Computed values

crystal & space group & system & method & remark & result & measured \\
\hline
ordered In$_{0.5}$Al$_{1.5}$O$_{3}$ & Cm & - & hybrid DFT (HSE06) & - & E$_{f}$ -2.7 eV atom⁻¹ & - \\
CoB & Pnma & biaxially strained by -1.5% in the (010) plane & PBEsol+DMFT & - & maximum dynamically screened moment of a d shell in the paramagnetic state 0.000 μB; largest instantaneous d-shell magnetic moment 1.396 μB; quasiparticle mass enhancement factor m*/m$_{b}$ 1.270 & - \\
LiN$_{3}$ & R-3m & - & DFT (LDA) & without LO-TO splitting & maximum zone-center phonon frequency (no LO-TO splitting) 2246 1/cm & LiN3 (C2/m): highest zone-centre phonon 2092 cm⁻¹ (infrared-active asymmetric azide stretch) \\
Sc$_{2}$InN & R-3m & - & TM & - & electronic DOS in a window of about ±0.2 eV centered on the Fermi energy 0.507 states/eV per atom; average band velocity magnitude at E$_{F}$ 4.644 10⁵ m/s & - \\
CaScCu$_{2}$Pb$_{2}$ & P-3m1 & - & DFT-PBEsol & without LO-TO splitting & maximum zone-center phonon frequency (no LO-TO splitting) 210 1/cm & - \\
MgZn$_{2}$F$_{6}$ & P-31m & - & DFT (r2SCAN) & - & theoretical min. direct gap 5.645 eV & - \\
Ag4SnSb & P4/mmm & +1.5% biaxial strain in the (110) plane & hybrid DFT (HSE06) & - & theoretical energy gap 0.0 eV & - \\
Cd$_{3}$In$_{2}$GaBi$_{3}$S$_{3}$ & Cm & at the lattice parameters of Cd$_{3}$In$_{2}$GaSb$_{3}$S$_{3}$ & r2SCAN+D3(BJ)+SOC & - & electronic DOS in a window of about ±0.4 eV centered on the Fermi energy 0.052 states/eV per atom & - \\
NaSe & P-1 & - & AFQMC & - & cohesive energy E$_{c}$ 2.805 eV atom⁻¹ & - \\
HgIn$_{2}$TeSe$_{3}$ & Cm & - & DFT-PBEsol & - & shear sound speed (polycrystalline) 1.553 km/s; Debye temperature Θ$_{D}$ from the average sound velocity 166.2 K & - \\
Au$_{4}$AgIn & C2/m & uniaxially strained by +0.8% along [001] & vdW-DF3-opt1 & - & electronic DOS in a window of about ±0.2 eV centered on the Fermi energy 0.320 states/eV per atom & - \\
WO$_{2}$ & R3m & - & HISS & - & theoretical energy gap 1.9 eV & - \\